{"formula": "MnTiO4", "sg": "P-421m", "xc": "r²SCAN+U", "calculated minimum direct band gap [eV]": 1.18}
{"formula": "Rb2Pt3Se4", "sg": "#69", "xc": "HSEsol", "calculated minimum direct band gap [eV]": 2.10}
{"formula": "FeAlF6", "sg": "R-3", "xc": "r²SCAN+U", "calculated minimum direct band gap [eV]": 4.22}
{"formula": "ordered Cs0.5K0.5CaF3", "sg": "#155", "xc": "r²SCAN0", "calculated minimum direct band gap [eV]": 10.12, "mass per unit volume [g/cm3]": 3.47}
{"formula": "LiCu3Cl4", "sg": "#5", "xc": "HSE", "calculated minimum direct band gap [eV]": 3.42}
{"formula": "RbCd(CO3)F", "sg": "#187", "xc": "HSE", "calculated minimum direct band gap [eV]": 3.58, "experiment": "optical gap 5.05 eV (powder, diffuse reflectance)"}
{"formula": "Sr3Cu2Fe2O5S2", "sg": "#139", "xc": "r²SCAN", "calculated minimum direct band gap [eV]": 0.88}
{"formula": "KTlTe2", "sg": "#140", "xc": "HSEsol", "calculated minimum direct band gap [eV]": 1.08, "mass per unit volume [g/cm3]": 6.10, "signed distance to the hull of all other phases (positive above) [meV atom⁻¹]": -7}
{"formula": "AgZn2InTe4", "sg": "#121", "xc": "HSE", "calculated minimum direct band gap [eV]": 1.47}
{"formula": "Y2Te3 (diyttrium tritelluride)", "sg": "#62", "xc": "HSE", "calculated minimum direct band gap [eV]": 0.88}
{"formula": "K2Ca3Ge8", "sg": "#6", "xc": "HSE", "calculated minimum direct band gap [eV]": 0.78}
{"formula": "LuCuMgS3", "sg": "#63", "xc": "HSEsol", "calculated minimum direct band gap [eV]": 2.34, "mass per unit volume [g/cm3]": 5.77, "signed distance to the hull of all other phases (positive above) [meV atom⁻¹]": 80}